First-principles data

Ru2CaS5O in Cm by DFT-r2SCAN → density of electronic states g(E) within roughly 0.4 eV on either side of the Fermi level 0.409 states/eV per atom
Ag2PtSr5 in P-1, Pd_Pt, 1 of 4 replaced by r2SCAN+rVV10 → density of electronic states g(E) within roughly 0.4 eV on either side of the Fermi level 0.575 states/eV per atom
PdCuAl2 in P4/mmm, neutral Cu-on-Pd antisite, 32-atom cell, from the pure elements by TM → E_f 1.40 eV
B2 RuHf in Pm-3m by DFT-PBEsol → V/N 16.4 A^3/atom; vs observed: volume 16.90 Å³/atom (diffraction)